Within HSE06 hybrid DFT, MgHg2Zn2Te5 (C222) is found to have a heat of formation of -0.55 eV/atom.
cubic NaSrPbNbO6 (F-43m, #216) was studied in BEEF-vdW, where its m_e* equals 0.28 m_e.
Experiment gives La3FeInS7 (P63) a volume of 23.27 Å³/atom (173 K, diffraction). Within PET-OMat-S (machine-learned potential), hexagonal La3FeInS7 (P63, #173) (remark: not the ground state) is found to have an average volume per atom of 23.8 Å³/atom.
Measurements on SnS (Fm-3m) at ambient pressure find a volume of 24.39 Å³/atom (diffraction). rock-salt SnS (Fm-3m) (at 4.5 GPa) was studied in DFT-LDA, where its average volume per atom equals 21.6 Å³/atom.